Calculated properties

* NaBiPb2O6 [P4mm]: r2SCAN volume 16.0 Å³ per atom
* hafnium zirconium sulfide HfZrS4, freestanding sheet: HSE06@PBE ionization energy 7.00 eV
* ZrZn3 intermetallic [Pm-3m]: SevenNet-0 (machine-learned potential) bulk modulus 104 GPa
* strontium manganese iron oxide Sr2MnFeO6 [P4/mmm], (100) biaxial strain, ε = -0.8%: PBEsol lattice constant c 3.753 Å, density 5.856 g/cm³, mean distance to the nearest neighbour 2.043 Å, shortest distance from Mn to its first shell of neighbours 1.876 Å, longest distance from Mn to its first shell of neighbours 1.902 Å, strain normal to the (100) plane 0.506 %
* LiVS2 [P-3m1]: r2SCAN (remark: doubtful) density of states within about 0.2 eV of the Fermi level 0.437 states/eV per atom, mean Fermi velocity 2.977 10⁵ m/s
* wurtzite AlN [P63mc], on the lattice of GaN: revPBE+D3(BJ) shear modulus (Hill average) 117.1 GPa, Young's modulus (Hill average) 264.5 GPa, elastic constant C11 294.1 GPa, elastic constant C12 52.27 GPa, elastic constant C13 23.38 GPa; vs lab value: unstrained AlN (P63mc): shear modulus 130 GPa (polycrystal, ultrasonic), Young's modulus 308 GPa (298 K), C12 148.5 GPa (single crystal, ultrasonic pulse-echo), C13 99 GPa; unstrained AlN (wurtzite, P63mc): C11 411 GPa (single crystal, Brillouin scattering)
* lanthanum yttrium oxide La5YO9 [P3m1], (11-20) biaxial strain, ε = +1.5%: PBE0@PBE (remark: doubtful) calculated band gap 6.51 eV
* Sn3Si3N8 [Pm], (010) biaxial strain, ε = +2.4%: r2SCAN longest distance from N to its first shell of neighbours 2.025 Å